Computed values

InAl3N4 (P3m1), -0.5% biaxial strain in the (0001) plane / PBEsol / cell length a 3.191 angstrom / unit-cell parameter c 10.49 angstrom / theoretical density 4.519 g cm⁻³ / mean nearest-neighbour (NN) spacing 1.912 angstrom / shortest In nearest-neighbour distance 2.064 angstrom / longest In–X distance (X = first-shell neighbor) 2.182 angstrom
B2 cobalt monoaluminide / optB88-vdW (remark: doubtful: it includes the strain energy of another functional's geometry) / energy per atom referenced to the R3̄m atomic arrangement -362.0 meV/atom
aluminium / r2SCAN / density of states within about 0.2 eV of the Fermi energy 0.361 states/eV per atom
Hf3Cu4Ge2 (P-62m) / r2SCAN / calculated band-gap energy 0.00 eV
ordered Ga₀.₅Al₀.₅N (P3m1), (101̄0)-plane biaxial strain: +1% / PET-MAD-S 1.6 (machine-learned potential) / V/N 11.1 Å³/atom
cubic PbHfO3 (Pm-3m) / PBEsol / V/N 13.9 Å³/atom; vs lab value: PbHfO3 (Pbam): volume 14.12 Å³/atom (diffraction)
PbGe₄Si₇ (Cm) / SevenNet-0 (machine-learned potential) / lowest zone-center optical phonon frequency (negative if imaginary) 38.77 cm-1
Y₂TiAlO₆ (P4/mmm) / PBEsol / V/N 10.7 Å³/atom